| compound | space group | system | theory | remark | result | measured |
|---|---|---|---|---|---|---|
| NiAsSe3 | C2/m | - | rev-vdW-DF2 | - | mean density of states in a window of roughly ±0.2 eV centred on E_F 0.597 states/eV per atom | - |
| BaSrTi₂O₆ | Fm3̄m, cubic | +0.5% biaxial strain in the (001) plane | DFT-r2SCAN | doubtful | directionally averaged hole effective mass (harmonic mean) 1.187 mₑ | - |
| GeS | - | two-dimensional (2D) nanosheet | DFT (LDA) | doubtful: it relaxed to a cell whose proportions differ from the given one's by over 8% | ionization energy 4.61 eV | - |
| Sr₂RuSnO₆ | P4/mmm, tetragonal | - | DFT-PBEsol | doubtful | mean density of states in a window of roughly ±0.2 eV centred on E_F 0.392 states/eV per atom; DOS spin polarization near E_F 8.00 %; highest spin moment of any atom 0.965 Bohr magnetons | - |
| zinc-blende HfC | F-43m | +2.4% uniaxial strain along [111], other dimensions held | rev-vdW-DF2 | - | E_strain 6.996 meV atom⁻¹; tension-positive uniaxial stress 6.011 GPa | - |
| MoCo₂Al | Fm3̄m, cubic | - | DFT-PBEsol | doubtful | cell volume per atom 12.3 Å³/atom | - |
| LaAgTi₂O₆ | P4/mmm, tetragonal | - | DFT-r2SCAN | doubtful: it includes the strain energy of another functional's geometry | heat of formation -3.06 eV atom⁻¹ | - |
| Ge5Si3 | Cm | - | DFT-r2SCAN | - | a-axis length 14.65 angstrom; b 3.928 angstrom; lattice constant c 6.797 angstrom; density ρ 4.289 g/cm3; mean nearest-neighbour (NN) spacing 2.392 angstrom; lattice angle β of the conventional cell 117.6 ° | - |
| simple cubic Bi | - | - | revPBE | - | cell volume per atom 35.9 Å³/atom | Bi (R-3m): volume = 35.07 Å³/atom (78 K, diffraction) |
| Co₂PBi | P6̄m2, hexagonal | on the lattice of Co2PSb | DFT-PBEsol | - | mean nearest-neighbour (NN) spacing 2.318 angstrom; average distance from the Bi site to its 6 nearest neighbors 2.502 angstrom | - |
| HfVS4 | Pc | - | SCAN | doubtful: it includes the strain energy of another functional's geometry | heat of formation -1.24 eV atom⁻¹ | - |
| Pd₃Fe | I4/mmm, tetragonal | - | DFT-PBEsol | doubtful: it includes the strain energy of another functional's geometry | heat of formation -0.07 eV atom⁻¹ | Pd3Fe (Pm-3m): formation enthalpy = -63.99 kJ/mol (high-temperature direct synthesis calorimetry) |